DFT results

Compound	Space group	System	Functional	Remark	net spin moment [μ_B/atom]	experiment
Gd1 Nb6 Sn5	R-3m, rhombohedral	-	PBE+U	-	0.58	-
Fe3 Ni2	C2/m, monoclinic	(100) in-plane biaxial strain of -1.2%	DFT-PBEsol	-	1.73	unstrained Fe0.6Ni0.4 (alloy, Fm-3m): saturation moment per atom 1.82 μB
Mn3 Te4	R-3m, rhombohedral	same cell size and shape as Pt3Te4	DFT-PBE	-	0.99	-
Se1 V1	Cmcm, orthorhombic	-	PBE+D3(BJ)-ATM	-	0.00	-
Co1 Ni1 Pd1 Ru1	Pmmm, orthorhombic	same cell size and shape as FeCoPdNi	DFT-PBE	doubtful	0.88	-
rock-salt MnTe	Fm-3m, cubic	-	DFT (r2SCAN)	not the ground state	2.50	-
TiMnSi2	P21	+1% uniaxial strain along [001], other dimensions held	DFT-PBEsol	-	0.13	-
L12 Ni3Mn	Pm-3m, cubic	-	TPSS	-	1.23	saturation moment per atom 1.02 μB (atomically ordered)
F12 Mg1 Ni3 Rb4	Cmmm, orthorhombic	-	PBE+U	-	0.10	-
Fe1 Ir3 Sn4	R3, rhombohedral	(0001) in-plane biaxial strain of +2.4%	DFT-PBEsol	not the ground state	0.19	-
L12 Fe3Ni	-	-	DFT-PBE	-	1.65	-
Cl3 La2 Mn2 N3	P-6m2, hexagonal	same cell size and shape as In2Mn2N3Cl3	RPBE	-	0.69	-
Cu1 Ga1 O2	P-6m2, hexagonal	-	DFT-PBEsol	doubtful	0.08	-
A-site-ordered perovskite BaLaCo2O6	P4/mmm	-	hybrid DFT (HSE06)	doubtful	0.70	saturation moment per atom 0.4 μB (5 K, SQUID magnetometry)
Co3 Li4 O8 Ta1	R-3m, rhombohedral	-	vdW-DF2	-	0.62	-
FeCoPdNi	Pmmm	-3% uniaxial strain along [100], other dimensions held	DFT-PBEsol	-	1.35	unstrained FeCoPdNi (alloy, Fm-3m): saturation moment per atom 1.453 μB (50 K, isothermal magnetization)